Calculated properties

We ran GGA-PBEsol on tetragonal InScN2 (#122) and found that its directionally averaged hole effective mass (harmonic mean) is 1.624 m0 and its relative total energy (P3m1 phase taken as zero) is 26.16 meV atom⁻¹.
We ran GGA-PBE on antifluorite lithium telluride and found that its static εr is 8.8.
We ran Stillinger-Weber (force field) on trigonal Hg4S2SeTe (#156) (ordered, space group P3m1, 10% unlike pairs) and found that its volume per atom is 27.7 Å3/atom.
When orthorhombic LaAsTe (#62) is calculated with GGA-PBE, the volume per atom is 28.8 Å3/atom. When it is measured, the volume is 28.05 Å³/atom (153 K, diffraction).
We ran GGA-PBE on orthorhombic CrTiZrN3 (#44) (biaxially strained by -2% in the (001) plane) and found that its a-axis lattice constant is 3.012 Å, its lattice parameter b is 4.308 Å, its unit-cell parameter c is 9.299 Å, its density is 6.416 g/cm3, its mean nearest-neighbour distance is 2.087 Å and its shortest Cr nearest-neighbour distance is 2.056 Å.
We ran GGA-PBE on tetragonal GeBiSbTe4 (#119) (at 2 GPa) and found that its volume per atom is 31.7 Å3/atom.
When L10 TiGa (#123) is calculated with GGA-PBEsol, the elastic modulus C13 is 98.19 GPa, the elastic modulus C33 is 200.9 GPa, the elastic modulus C44 is 118.1 GPa, the VRH Poisson's ratio is 0.254, the longitudinal wave velocity of the polycrystalline aggregate is 5.984 km/s and the polycrystalline shear wave velocity is 3.437 km/s.
We ran r²SCAN on a free-standing 2D crystal of In3GaS4 (biaxially strained in plane by -0.5%) (remark: doubtful) and found that its directionally averaged hole effective mass (harmonic mean) is 3.887 m0.